vdW-DF-C09 run on YSi2TaO8 in No. 82 finished: computed bandgap = 3.4 eV
GGA-PBE run on W6C5 in C2/m finished: density of electronic states g(E) within roughly 0.4 eV on either side of the Fermi level = 0.334 states/eV per atom
r2SCAN meta-GGA run on indium bromide (InBr) in No. 63 finished: computed bandgap = 1.3 eV [lab value: band gap = 2.13 eV (an indirect exciton gap, at 2 K, by wavelength-modulated absorption, on a single crystal)]
PET-OMat-S (machine-learned potential) run on HgZnSe2 in P3m1 finished: lowest zone-center optical phonon frequency (negative if imaginary) = 33.06 cm^-1
GGA-PBE run on FeB-type TiSi in Pnma, (001) surface, 7.4 Å film (remark: doubtful: it includes the strain energy of another functional's geometry) finished: surface energy = 2.5 J/m2
PET-OMat-S+D3(BJ) (machine-learned potential) run on In4GaP2As3 in Cm, neutral As vacancy (site 2 of 3), 30-atom cell, from the pure elements finished: formation energy = 2.7 eV
r2SCAN meta-GGA run on strontium palladium gold germanide (SrPdAuGe2) in No. 22 finished: density of electronic states g(E) within roughly 0.4 eV on either side of the Fermi level = 0.426 states/eV per atom, energy of mixing ΔE_mix (reference states: SrPd2Ge2 and SrAu2Ge2, both in space group I4/mmm) = 4.688 meV/atom
r2SCAN meta-GGA run on intermetallic MoAl5 in No. 167, Mo_Al⁰ (next to 10 Al and 2 Mo), 48-atom cell, Al-rich finished: formation energy = 2.4 eV
SevenNet-l3i5 (machine-learned potential) run on beta-Ag2Te (010) surface, 4.5 Å film finished: surface energy = 0.2 J/m2
DFT-LDA run on LaTeCl in Pnma, Br substituting for Te, 25% Br finished: computed largest Eg near the Fermi energy = 1.007 eV, computed highest occupied to lowest unoccupied eigenvalue gap = 0.000 eV
HSE06@PBE run on InGaS3 in Cm, (010) surface, 3.8 Å film finished: computed bandgap = 2.2 eV [lab value: bulk InGaS3 (P61): band gap = 2.73 eV (imaging spectroscopic ellipsometry)]
DFT-LDA run on InAl3N4 in Cm, (010) surface, 8.0 Å film (remark: doubtful: it includes the strain energy of another functional's geometry) finished: surface energy = 2.1 J/m2
DFT-LDA run on InGaAlAs3 in Pmm2 finished: computed largest Eg near the Fermi energy = 0.526 eV, computed highest occupied to lowest unoccupied eigenvalue gap = 0.526 eV
GGA-PBE run on ordered W0.5Mo0.5Si2 (100) surface in No. 65, 6.7 Å film finished: computed bandgap = 0.0 eV
GGA-PBE run on titanium zirconium nitride (TiZr2N3) in No. 164, (10-10) facet, 8.3 Å film finished: density of electronic states g(E) within roughly 0.2 eV on either side of the Fermi level = 0.562 states/eV per atom
GGA-PBE run on GeSn2SiO8 in No. 47 finished: V/N = 11 A^3/atom
GGA-PBEsol run on intermetallic PdAu (11-20) surface in No. 166, 5.6 Å film finished: computed bandgap = 0.0 eV
GGA-PBEsol run on cesium palladium iodide (Cs2PdI6) in No. 225 finished: cell parameter a = 11.15 angstrom [lab value: a = 11.332 Å (single crystal, single-crystal X-ray diffraction)]
r2SCAN meta-GGA run on lithium magnesium manganese oxide (Li2MgMn3O8) in No. 166, H_i⁰, 28-atom cell (remark: doubtful: the moment doesn't fit the electron count, so bands are partly filled on this k-mesh) finished: computed largest Eg near the Fermi energy = 1.931 eV, computed highest occupied to lowest unoccupied eigenvalue gap = 0.000 eV
GGA-PBE run on Al3GaN3P (11-20) surface in No. 156, 5.0 Å film finished: ionisation energy = 5.1 eV
MACE-MPA-0 (machine-learned potential) run on nickel thallium sulfide (Ni2TlS2) in No. 139, (101) facet, 3.6 Å film finished: surface energy = 0.3 J/m2
GGA-PBEsol run on Ge3Si5 in R3m, neutral Si-on-Ge antisite (site 1 of 3), 32-atom cell finished: computed largest Eg near the Fermi energy = 0.451 eV, computed highest occupied to lowest unoccupied eigenvalue gap = 0.451 eV
GGA-PBE run on Mn (001) surface in No. 225, 13.8 Å film (remark: doubtful) finished: WF = 4.8 eV [lab value: Mn (I-43m): work function = 3.76 eV (photoelectric)]
GGA-PBE run on Hf5C2N3 in No. 12, O_C, 1 in 6 finished: density of electronic states g(E) within roughly 0.4 eV on either side of the Fermi level = 0.244 states/eV per atom
MACE-MPA-0 (machine-learned potential) run on zinc tin oxide (ZnSnO3) in No. 12, Bi_Sn, 1 in 6 finished: energy of substitution = 2.1 eV
GGA-PBE run on PbK2PCl in No. 65 (remark: doubtful: the k-mesh, or the interpolation on it, may be too coarse) finished: c-axis length = 5.235 angstrom, density = 3.375 g cm⁻³, average nearest-neighbour interatomic distance = 2.920 angstrom
revTPSS run on tantalum tungsten titanium carbide (TaWTi6C8) in No. 10 (remark: doubtful: it includes the strain energy of another functional's geometry) finished: energy of mixing ΔE_mix (reference states: WTi3C4 and TaTi3C4, both in space group R-3m) = 0.940 meV/atom
GGA-PBEsol run on β-AlCuO2 (100) surface, 7.8 Å film finished: average nearest-neighbour interatomic distance = 1.765 angstrom, vertical distance between the film's topmost and bottommost nuclei = 6.572 angstrom, separation of the closest pair of atoms = 1.692 angstrom
PBE+D3(BJ) run on HfTeS2 in No. 11, 2D form, 1 layer (remark: doubtful: differences from other cells or methods may come from unequal k-meshes, smearings or other settings) finished: cell parameter a = 3.668 angstrom, length of lattice vector b = 5.102 angstrom
GGA-PBE run on calcium zinc silicide (CaZn2Si2) in No. 44, Si_i⁰, 25-atom cell finished: maximum host-atom displacement = 1.107 angstrom
GGA-PBEsol run on spinel Rh2MgO4 finished: formation energy per atom = -1.3 eV per atom
GGA-PBE run on Zr5Bi3As in P63/mcm, neutral As vacancy, 36-atom cell, from the pure elements finished: formation energy = 1.3 eV